Calculated properties

Nb$_4$CrGe (#124) by GGA-PBE → enthalpy of formation -0.06 eV per atom
ZrTiO4 (Cmmm), +0.75% uniaxial strain along [010] by GGA-PBEsol → V/N 11.6 Å^3/atom
Ca$_2$NF (#164) by PET-MAD-S 1.6 (machine-learned potential) (remark: without LO-TO splitting) → maximum zone-center phonon frequency (no LO-TO splitting) 530 1/cm
cubic TbH$_2$, (111) biaxial strain, ε = -0.75% by CHGNet 0.3.0 (machine-learned potential) (remark: not the ground state) → V/N 11.9 Å^3/atom [measured: unstrained TbH2 (Fm-3m): volume 12.03 Å³/atom (diffraction)]
ScBiAl$_2$O$_6$ (#121), under an applied pressure of 2.5 GPa by GGA-PBE → calculated minimum direct energy gap 2.807 eV
InGaN2 (P-4m2), +1% biaxial strain in the (001) plane, other dimensions held by GW (G0W0 from PBE) → calculated band gap 0.81 eV [measured: In0.5Ga0.5N (alloy, wurtzite, P63mc): band gap 1.75 eV (film, 295 K, optical absorption)]
Zn$_4$TeSe$_3$ (#215), under an applied pressure of 2 GPa by HSE06@PBE → calculated band gap 1.96 eV
Zr$_5$NbN$_6$ (#164) by MACE-MPA-0 (machine-learned potential) → VRH shear modulus G 116.5 GPa, Young's modulus (Voigt–Reuss–Hill average) 303.7 GPa, single-crystal elastic constant C11 403.0 GPa, single-crystal elastic constant C12 169.8 GPa, single-crystal elastic constant C13 198.0 GPa, single-crystal elastic constant C33 385.5 GPa
NaNbO3 (Amm2) by GGA-PBEsol → Debye characteristic temperature from elastic data 467.1 K
AlScO$_3$ (#156) by PBE+D3(BJ) → ε$_s$ 11.7
HfTi$_2$VO$_8$ (#3), uniaxial strain ε = +1% along [010] by LDA → unit cell dimension a 5.313 angstrom, cell length b 5.401 angstrom, c-axis lattice parameter 5.500 angstrom, calculated density 5.443 g cm⁻³, mean distance to the closest neighbouring atom 1.908 angstrom, d$_{min}$(V–first shell) 1.883 angstrom
Ag$_2$TaNbO$_6$ (#5) by GGA-PBEsol → calculated band gap 1.47 eV